Calculated properties

## orthorhombic PbV$_{5}$ (Cmmm)
PET-OMat-S (machine-learned potential) results
remark: without LO-TO splitting
highest Γ-point phonon frequency: 305 cm⁻¹

## cubic BaO$_{3}$Os, at 16 GPa
CHGNet 0.3.0 (machine-learned potential) results
volume per atom: 12.5 Å^3/atom

## tetragonal As$_{5}$GaIn$_{4}$ (I$\bar{4}$)
PBEsol results
lowest q = 0 optical phonon frequency ν$_{opt}$ (minus sign if imaginary): 60.11 cm⁻¹

## In5GaAsPSb4 (Cm), +1% uniaxial strain along [100]
r2SCAN results
volume per atom: 31.4 Å^3/atom

## cubic Cu$_{3}$Ta (Fm$\bar{3}$m)
TM results
average DOS within approximately ±0.2 eV of the Fermi level: 0.357 states/eV per atom
mean Fermi velocity ⟨v$_{F}$⟩: 4.485 10⁵ m/s

## monoclinic InS (C2/m)
DD-RSH-CAM results
calculated band gap: 1.97 eV
experiment: InS (Pnnm): band gap 1.9 eV (single crystal, 300 K, optical measurements)

## cubic CaF$_{6}$Pd (Fm$\bar{3}$m), +2% biaxial strain in the (111) plane
r2SCAN results
lattice constant a: 8.310 Å
density ρ: 3.020 g/cm³
mean nearest-neighbour (NN) spacing: 1.951 Å
shortest F–neighbor distance in the first coordination shell: 1.909 Å
distance from fluorine to the furthest atom in its first coordination sphere: 1.909 Å
lattice strain perpendicular to the (111) planes: -3.124 %
experiment: unstrained CaF6Pd (LiSbF6 type, R-3): density 3.81 g/cm³ (X-ray)

## trigonal BiF$_{6}$LiZn (P3)
SevenNet-0 (machine-learned potential) results
lowest q = 0 optical phonon frequency ν$_{opt}$ (minus sign if imaginary): 64.84 cm⁻¹

## Rh4Ni (I4/m)
HSE06 results
C$_{33}$: 354.4 GPa
C$_{44}$: 166.1 GPa
ν (Hill average): 0.330
polycrystalline P-wave velocity: 5.872 km s⁻¹
aggregate shear-wave velocity V$_{S}$: 2.957 km s⁻¹
θ$_{D}$ from elastic constants: 420.4 K

## SrTe (P63/mmc), at 1.5 GPa
optB88-vdW results
remark: without LO-TO splitting
highest Γ-point phonon frequency: 173 cm⁻¹

## tetragonal MgSe$_{5}$Zn$_{4}$ (I$\bar{4}$m2), -3% biaxial strain in the (001) plane
HISS results
calculated band gap: 3.07 eV

## BaLuO6Br (P312)
PBEsol results
volume per atom: 15.5 Å^3/atom